{"formula": "cesium potassium titanium oxide (Cs5KTi2O7)", "sg": "P-1", "xc": "hybrid DFT (HSE06)", "calculated Eg [eV]": 4.93}
{"formula": "Ca2OCl2", "sg": "P2_1/c", "xc": "GW (G0W0 from r2SCAN)", "calculated Eg [eV]": 6.76}
{"formula": "CuAl3Sb2Te2", "sg": "P-4m2", "xc": "hybrid DFT (HSE06)", "calculated Eg [eV]": 1.63}
{"formula": "Li5AgIn4Al2Te12", "sg": "I-4", "xc": "hybrid DFT (HSE06)", "calculated Eg [eV]": 2.25}
{"formula": "rubidium cadmium chloride (RbCdCl3)", "sg": "Pnma", "xc": "hybrid DFT (HSE06)", "calculated Eg [eV]": 5.12}
{"formula": "Ba2CdAsP", "sg": "Cmc2_1", "xc": "hybrid DFT (HSE06)", "calculated Eg [eV]": 1.15}
{"formula": "Si2TeS", "sg": "P1", "xc": "hybrid DFT (HSE06)", "calculated Eg [eV]": 1.06}
{"formula": "La2TiNbO3N3", "sg": "Pm", "xc": "DFT (r2SCAN)", "calculated Eg [eV]": 1.71}
{"formula": "NaInS2", "sg": "R-3m", "xc": "hybrid DFT (HSE06)", "calculated Eg [eV]": 2.80, "measured": "band gap 2.3 eV"}
{"formula": "corundum-type Mg4Ta2O9", "xc": "hybrid DFT (HSE06)", "calculated Eg [eV]": 6.03}
{"formula": "lithium titanium molybdenum oxide (Li2TiMoO6)", "sg": "R3", "xc": "r2SCANh", "calculated Eg [eV]": 3.86}
{"formula": "KCaLa(O2)F4", "sg": "Cm", "xc": "DFT (PBEsol)", "calculated Eg [eV]": 3.90}
{"formula": "Cu2AuTaTe4", "sg": "P-42m", "xc": "r2SCANh", "calculated Eg [eV]": 1.60}
{"formula": "ZnInNS", "sg": "R3m", "xc": "hybrid DFT (HSE06)", "calculated Eg [eV]": 1.01}
{"formula": "LiSiC2", "sg": "P-4n2", "xc": "DFT (r2SCAN)", "calculated Eg [eV]": 2.19}
{"formula": "gamma-GeSe", "xc": "hybrid DFT (HSE06)", "calculated Eg [eV]": 0.22, "measured": "GeSe (P63mc): optical gap 0.5 eV (nanostructure, doped, 295 K, synchrotron FTIR absorbance)"}
{"formula": "BaFeN2", "sg": "C2/c", "xc": "hybrid DFT (HSE06)", "calculated Eg [eV]": 0.61}
{"formula": "NaAlSi3As2", "sg": "R3m", "xc": "hybrid DFT (HSE06)", "calculated Eg [eV]": 0.70}
{"formula": "Ba4PdAs2", "sg": "Cc", "xc": "r2SCAN+rVV10", "calculated Eg [eV]": 1.10}
{"formula": "lithium erbium oxide (Li5ErO4)", "sg": "P2/c", "xc": "hybrid DFT (HSE06)", "remark": "4f levels left out", "calculated Eg [eV]": 6.76}
{"formula": "As2Cl5", "sg": "P-1", "xc": "DD-RSH-CAM with spin-orbit coupling", "calculated Eg [eV]": 3.96}
{"formula": "lanthanum zinc titanium sulfide (La3ZnTiS7)", "sg": "P6_3", "xc": "hybrid DFT (HSE06)", "calculated Eg [eV]": 1.78}
{"formula": "HfSnGeO6", "sg": "P4_2nm", "xc": "DFT (r2SCAN)", "calculated Eg [eV]": 3.14}
{"formula": "palladium oxide (PdO2)", "sg": "Pnma", "xc": "hybrid DFT (HSE06)", "calculated Eg [eV]": 1.89}
{"formula": "cadmium beryllium telluride (CdBe5Te6)", "sg": "P31m", "xc": "hybrid DFT (HSE06)", "calculated Eg [eV]": 2.74}
{"formula": "PbSnGeSe3", "sg": "P3m1", "xc": "hybrid DFT (HSE06)", "calculated Eg [eV]": 0.38}
{"formula": "In(OH)3", "sg": "R-3", "xc": "DFT (r2SCAN)", "calculated Eg [eV]": 3.57, "measured": "In(OH)3 (cubic, Im-3): band gap 4.99 eV (powder, UV-vis diffuse reflectance)"}
{"formula": "TiSn2GeO6", "sg": "R3m", "xc": "DD-r2SCANH with spin-orbit coupling", "calculated Eg [eV]": 2.11}
{"formula": "Ca2Ga3Si3O12F", "sg": "P21/m", "xc": "G0W0 with spin-orbit coupling", "calculated Eg [eV]": 6.93}
{"formula": "HfZr7O12S4", "sg": "P2_1", "xc": "DFT (r2SCAN)", "calculated Eg [eV]": 1.60}
{"formula": "W6MoRe2O24F3", "sg": "C2/m", "xc": "DFT (r2SCAN)", "calculated Eg [eV]": 0.00}
{"formula": "scandium gallium sulfide (ScGaS3)", "sg": "Cc", "xc": "hybrid DFT (HSE06)", "calculated Eg [eV]": 3.07}